Computed values

formula	symmetry	system	method	remark	result	lab value
cadmium(II) fluoride (CdF2)	P-3m1	-	HSE06	-	computed least direct gap 5.33 eV	CdF2 (Fm-3m): smallest direct gap = 8.4 eV
TlBi4O4Cl7	C2221	-	r2SCAN	-	volume 21.7 Å³/atom	-
H|Si1Ge2Si1|CH3 at +1.6% strain with 19×10¹² electrons per cm²	-	-	VASP (PBE, rigid bands)	-	Stark shift of the gap -22 meV; gate voltage 2.54 V; capacitance-equivalent thickness 1.82 nm	-
Cs2Al2Sb2O7	P-3m1	-	r2SCAN	-	computed band gap 4.02 eV	-
ZrO2: monoclinic ZrO2 with 1 Nb added, and 1 O and 1 Zr removed, in charge state +1, structure 6c28d2	-	-	our DFT code (PBEsol)	-	energy from the start -0.25 eV	-
rubidium tetrafluoroborate (RbBF4)	P42/nmc	-	r2SCAN	-	net magnetic moment 0.00 μB/atom	-
CsCl-type VMn	-	-	r2SCAN+rVV10	-	net magnetic moment 0.10 μB/atom	-
NdPtSb	P63/mmc	-	r2SCAN	-	volume 24.5 Å³/atom	-
Lu2HgS4	Pnma	-	r2SCAN+rVV10	-	volume 23.5 Å³/atom	-
Si: silicon with 1 C added and 3 Si removed, in charge state −2, structure caa1a2	-	-	our DFT code (PBEsol)	-	energy from the start -2.02 eV	-
Tl2EuTe2	P-3m1	-	r2SCAN	the magnetic order is undecided	net magnetic moment 1.40 μB/atom	-
ilmenite sodium bismuthate(V)	-	-	r2SCAN	-	net magnetic moment 0.00 μB/atom	-
hafnium oxysulfide (HfOS)	P213	(211) surface	r2SCAN	-	surface energy 1.17 J/m2	-
PbZrSi2O8	Pmma	(100) surface	band alignment in G0W0 (on r2SCAN's bands)	-	ionisation energy by G0W0 9.49 eV; electron affinity by G0W0 at the most stable face 6.02 eV	-
Tl2AgI3	R-3	-	r2SCAN+rVV10	-	volume 34.4 Å³/atom	volume = 34.87 Å³/atom (diffraction)
CsBO2	Cmc21	(010) surface	r2SCAN+rVV10	-	ionization energy 3.78 eV	-
LaNi2B2	I4/mmm	-	r2SCAN	-	net magnetic moment 0.00 μB/atom	-
HgCd2Cl6	P-1	(001) surface, against: Si	band alignment (HSE06, as a correction to r2SCAN+rVV10)	-	barrier for electrons from silicon by HSE06 -0.12 eV; barrier for holes from silicon by HSE06 3.05 eV; limiting barrier from silicon by HSE06 -0.12 eV	-
Sc2Ir3Ga	P63/mmc	-	r2SCAN	-	volume 16.4 Å³/atom	-
Na2PbF6	Immm	-	HSE06	-	computed least direct gap 4.39 eV	-
TiN electrode on 2.2-nm-thick HfO2 and 0.4-nm-thick SiO2 with 2 Al and 1 Zr atoms in the capping plane plus 3 oxygen-plane and 4 contact-plane vacancies	-	-	our DFT code (PBE)	-	threshold voltage 0.538 V; log10 of the gate leakage -5.24 A/cm²; channel charge 2.84 10¹²/cm²; effective work function 4.73 eV; work of separation 7.10 J/m²	-
BCTSe (BaCu2SnSe4)	Ama2	-	r2SCAN	-	formation energy -0.88 eV/atom	-
Ba-doped Al6Ga16In14N36 layer with a thickness of 30 nm	-	-	HSE06 with charge correction, with the valence edge from PBE+U shifted to HSE06	-	level above the valence edge 1.141 eV	-
InP: InP with 1 P, 1 Si, 1 Zn and 1 H added, and 2 In removed, structure 4a8391	-	-	r2SCAN	-	energy from the start -0.65 eV	-
LaNi2Cu3	P6/mmm	-	r2SCAN	-	formation energy -0.20 eV/atom	formation enthalpy = -107.5 kJ/mol (298 K)
La9Ru4In5	I4/mmm	-	r2SCAN	-	density 7.46 g/cm³; energy above competing phases -3 meV/atom; cohesive energy 4.56 eV/atom; states at Fermi level 0.69 per eV per atom	-
1T-germanium(IV) sulfide	-	-	r2SCAN+rVV10	-	barrier to sliding 1.91 meV/Å²; barrier to sliding, at the harder gap if there are two 1.91 meV/Å²	-
indium(III) hydroxide (In(OH)3)	Cc	-	r2SCAN	-	computed band gap 3.57 eV	In(OH)3 (Im-3): band gap = 5.15 eV
Mg6Al2O9	P-31m	-	r2SCAN	-	net magnetic moment 0.00 μB/atom	-
ordered Hg0.5Zn0.5	R-3m	-	r2SCAN+rVV10	-	net magnetic moment 0.00 μB/atom	-
LaRhSb	F-43m	(110) surface	r2SCAN	-	surface energy 0.58 J/m2	-
AlB2-type yttrium disilicide	-	(11-20) surface	PBE	-	work function 3.77 eV	YSi2 (phase not stated): work function = 3 eV